Calculations on cubic Laves phase TiCo2 (+1% (110) biaxial strain) with HSE06 yield a mean density of states in a window of roughly ±0.2 eV centred on E_F of 0.908 states/eV per atom, a strain energy per atom of 0.259 meV atom⁻¹ and an average in-plane stress (tensile positive) of 2.333 GPa.

Calculations on Ir1 Pt1 W2 (space group Pmmm) with WC yield a mean density of states in a window of roughly ±0.2 eV centred on E_F of 0.569 states/eV per atom and an average band velocity magnitude at E_F of 4.796 10⁵ m/s.

With HSE12s, we obtain for Ga1 Ir2 Ti1 (space group I4/mmm) a mean density of states in a window of roughly ±0.2 eV centred on E_F of 0.195 states/eV per atom and an average band velocity magnitude at E_F of 9.119 10⁵ m/s.

With HISS, we obtain for Al1 Cu4 Ge1 Sc1 Ti1 (space group P4/mmm) a mean density of states in a window of roughly ±0.2 eV centred on E_F of 0.276 states/eV per atom.

Calculations on Au2SnIn (space group Fm-3m) with HSE06 yield a mean density of states in a window of roughly ±0.2 eV centred on E_F of 0.391 states/eV per atom and an average band velocity magnitude at E_F of 14.68 10⁵ m/s.

With LDA, we obtain for As2 Ga1 In2 Sb1 (space group P3m1) (uniaxial [0001] strain of -0.8%) a mean density of states in a window of roughly ±0.2 eV centred on E_F of 0.066 states/eV per atom.

Calculations on CuSn5 (space group Cmmm) with r2SCAN yield a mean density of states in a window of roughly ±0.2 eV centred on E_F of 0.466 states/eV per atom.

With vdW-DF3-opt2, we obtain for Hf3 S3 Se1 Te2 (space group P31m) a mean density of states in a window of roughly ±0.2 eV centred on E_F of 0.107 states/eV per atom.

With AM05, we obtain for Mn3 Pt1 (space group Pm-3m) (+3% biaxial strain parallel to (110), zero out-of-plane strain) a mean density of states in a window of roughly ±0.2 eV centred on E_F of 1.335 states/eV per atom, an average band velocity magnitude at E_F of 3.251 10⁵ m/s, a spin polarization P close to the Fermi level of 15.97 % and a max. atomic spin moment m_s of 0.662 μ_B. In experiments on Mn3 Pt1 (Pm-3m), the ordered moment is 3 μB (for Mn, give or take 0.3, at 77 K, by neutron diffraction, on a powder).

With PBEsol, we obtain for Co1 Nb1 Ta1 (space group Fmmm) a mean density of states in a window of roughly ±0.2 eV centred on E_F of 0.859 states/eV per atom, a G_VRH of 77.52 GPa, an isotropic Young's modulus in the Voigt–Reuss–Hill (VRH) scheme of 208.9 GPa, a directionally averaged bare plasma frequency of 3.655 eV, a direction-averaged ρλ of 12.61 10⁻¹⁶ Ω m² and a Poisson's ratio (Hill) of 0.347.

With AM05+SOC, we obtain for Al1 Nb2 W3 (space group R-3m) a mean density of states in a window of roughly ±0.2 eV centred on E_F of 0.541 states/eV per atom.

With LDA, we obtain for Hf2NiAu (space group P4mm) a mean density of states in a window of roughly ±0.2 eV centred on E_F of 0.611 states/eV per atom and an average band velocity magnitude at E_F of 3.914 10⁵ m/s.

Calculations on Bi1 In1 O1 Te1 (space group Cmme) (at 1.5 gigapascals) with HSE06 yield a mean density of states in a window of roughly ±0.2 eV centred on E_F of 0.343 states/eV per atom.

With mBEEF, we obtain for Ti6HfAl (space group P-6m2) (+1% biaxial strain in the (0001) plane, other dimensions held) a mean density of states in a window of roughly ±0.2 eV centred on E_F of 0.836 states/eV per atom, a strain energy per atom of 0.527 meV atom⁻¹ and an average in-plane stress (tensile positive) of 2.277 GPa.

With AM05, we obtain for In1 Lu1 Pd4 (space group F-43m) a mean density of states in a window of roughly ±0.2 eV centred on E_F of 0.552 states/eV per atom.

Calculations on Au1 Ca2 Pt1 (space group P4/mmm) with HISS (remark: doubtful) yield a mean density of states in a window of roughly ±0.2 eV centred on E_F of 0.310 states/eV per atom.

Calculations on Sc4CuPd3 (space group P4/mmm) with PBEsol (remark: doubtful) yield a mean density of states in a window of roughly ±0.2 eV centred on E_F of 0.609 states/eV per atom.

With PBEsol, we obtain for Mo2 Nb4 W3 (space group P-3m1) a mean density of states in a window of roughly ±0.2 eV centred on E_F of 0.504 states/eV per atom, a G_VRH of 99.45 GPa, an isotropic Young's modulus in the Voigt–Reuss–Hill (VRH) scheme of 263.2 GPa, an elastic stiffness c11 of 376.1 GPa, an elastic stiffness c12 of 182.4 GPa and an elastic stiffness c13 of 190.8 GPa.

Calculations on Pt3 Ru2 (space group R-3m) (+2.4% biaxial strain parallel to (0001), zero out-of-plane strain) with LDA yield a mean density of states in a window of roughly ±0.2 eV centred on E_F of 1.170 states/eV per atom.

With HSE06, we obtain for Rh1 Sn1 Sr1 (space group P4/nmm) a mean density of states in a window of roughly ±0.2 eV centred on E_F of 0.498 states/eV per atom, a G_VRH of 31.91 GPa, an isotropic Young's modulus in the Voigt–Reuss–Hill (VRH) scheme of 79.66 GPa, an elastic stiffness c11 of 116.0 GPa, an elastic stiffness c12 of 44.58 GPa and an elastic stiffness c13 of 30.31 GPa.

Calculations on Au1 In2 Pd1 (space group P-3m1) (+1.5% (0001) biaxial strain) with r2SCAN yield a mean density of states in a window of roughly ±0.2 eV centred on E_F of 0.396 states/eV per atom, an average band velocity magnitude at E_F of 9.743 10⁵ m/s, a strain energy per atom of 4.128 meV atom⁻¹ and an average in-plane stress (tensile positive) of 2.033 GPa.

Calculations on Ba1 Cu1 In1 Zn1 (space group R3m) with r2SCAN yield a mean density of states in a window of roughly ±0.2 eV centred on E_F of 0.571 states/eV per atom and an average band velocity magnitude at E_F of 4.639 10⁵ m/s.

With WC, we obtain for C1 Hf1 N1 Ta1 (space group Pmma) (fixed HfZrCN cell) a mean density of states in a window of roughly ±0.2 eV centred on E_F of 0.294 states/eV per atom.

Calculations on Ge1 Si1 Ta1 (space group P3_212) with AM05 yield a mean density of states in a window of roughly ±0.2 eV centred on E_F of 0.353 states/eV per atom.

With HSE06, we obtain for bcc tungsten (uniaxial ε_[110] = +2.25%, ε_⊥ = 0) a mean density of states in a window of roughly ±0.2 eV centred on E_F of 0.300 states/eV per atom and an average band velocity magnitude at E_F of 9.832 10⁵ m/s.

Calculations on N2 Te1 Zr2 (space group P6_3/mmc) (-2% (0001) biaxial strain) with rev-vdW-DF2 yield a mean density of states in a window of roughly ±0.2 eV centred on E_F of 0.122 states/eV per atom.

With WC, we obtain for bcc tantalum (uniaxial [111] strain of +2.4%) a mean density of states in a window of roughly ±0.2 eV centred on E_F of 1.408 states/eV per atom, an average band velocity magnitude at E_F of 5.729 10⁵ m/s, a directionally averaged bare plasma frequency of 8.809 eV, an ω_p (basal plane) of 8.801 eV, a Drude plasma energy ħω_p along the c axis of 8.825 eV and a direction-averaged ρλ of 4.216 10⁻¹⁶ Ω m². When unstrained Ta (Im-3m) is measured, the plasma energy is 7.2 eV (295 K, Drude fit) and the plasma energy is 6.2 eV.

With MS2, we obtain for molybdenum digermanide (space group Fddd) (fixed TiGe2 cell) a mean density of states in a window of roughly ±0.2 eV centred on E_F of 0.280 states/eV per atom.

With r2SCAN, we obtain for Heusler Co2MnGa (space group Fm-3m) (+4.5% uniaxial strain along [111]) a mean density of states in a window of roughly ±0.2 eV centred on E_F of 0.800 states/eV per atom, an average band velocity magnitude at E_F of 2.271 10⁵ m/s, a spin polarization P close to the Fermi level of -3.56 %, a max. atomic spin moment m_s of 3.090 μ_B, a strain energy per atom of 23.00 meV atom⁻¹ and a uniaxial stress (tension positive) of 13.10 GPa. Measurements on unstrained Co2MnGa (L21, Fm-3m) find an ordered moment of 3 μB (for Mn).

Calculations on Sr2Ni2GaGe (space group P4mm) with PBEsol yield a mean density of states in a window of roughly ±0.2 eV centred on E_F of 0.793 states/eV per atom, a G_VRH of 19.19 GPa, an isotropic Young's modulus in the Voigt–Reuss–Hill (VRH) scheme of 49.03 GPa, an elastic stiffness c11 of 105.3 GPa, an elastic stiffness c12 of 10.97 GPa and an elastic stiffness c13 of 26.35 GPa.

With optB86b-vdW, we obtain for HfCo2In (space group Fm-3m) a mean density of states in a window of roughly ±0.2 eV centred on E_F of 0.427 states/eV per atom, an average band velocity magnitude at E_F of 3.804 10⁵ m/s, a spin polarization P close to the Fermi level of 62.93 % and a max. atomic spin moment m_s of 0.602 μ_B.

Calculations on Ti5Ni3 (space group P4/mmm) with WC yield a mean density of states in a window of roughly ±0.2 eV centred on E_F of 1.095 states/eV per atom.